{"compound": "H2V2O5", "space_group": "C2/m, no. 12", "system": "-1.2% equibiaxial strain in (001)", "method": "PBEsol", "net moment [μB/atom]": 0.22}
{"compound": "Cd2PbSe2Te", "space_group": "P3m1, no. 156", "method": "rMS-RPBEl", "density of states within about 0.2 eV of the Fermi level [states/eV per atom]": 0.065}
{"compound": "IrCo5", "space_group": "P4/mmm, no. 123", "method": "MACE-MPA-0 (machine-learned potential)", "lowest optical phonon at the zone centre (negative if imaginary) [cm⁻¹]": 89.04}
{"compound": "GaLu4Mg3", "space_group": "P4/mmm, no. 123", "method": "r²SCAN", "density of states within about 0.2 eV of the Fermi level [states/eV per atom]": 0.730}
{"compound": "SnSe", "space_group": "P6_3/mmc, no. 194", "measured": "SnSe (Fm-3m): volume = 27.27 Å³/atom (diffraction)", "method": "r²SCAN+rVV10", "volume [Å³/atom]": 27.2}
{"compound": "AuZrMg2", "space_group": "I4/mmm, no. 139", "system": "cell parameters taken from Mg2ZrCu", "method": "PBEsol", "bulk modulus [GPa]": 101}
{"compound": "SiC", "space_group": "P2_1/m, no. 11", "system": "pressurized to 2.5 GPa", "method": "GFN1-xTB (tight binding)", "density of states within about 0.2 eV of the Fermi level [states/eV per atom]": 0.185}
{"compound": "MgZn5O6", "space_group": "C222", "system": "+0.8% biaxial strain in the (010) plane", "method": "revTPSS", "theoretical band gap [eV]": 0.98}
{"compound": "C6H6Se6", "space_group": "P21/c", "method": "optPBE-vdW", "hole mass (harmonic mean over directions) [m_e]": 1.552}
{"compound": "BiIn2O5", "space_group": "C2/c, no. 15", "method": "MACE-MPA-0 (machine-learned potential)", "remark": "without LO-TO splitting", "top optical phonon [cm-1]": 553}
{"compound": "Sn2Cu2Ca", "space_group": "I4/mmm, no. 139", "method": "revTPSS", "remark": "doubtful: it includes the strain energy of another functional's geometry", "energy relative to the C2/m structure [meV/atom]": 58.40}
{"compound": "WIr2Co", "space_group": "Amm2", "method": "BEEF-vdW", "net moment [μB/atom]": 0.20}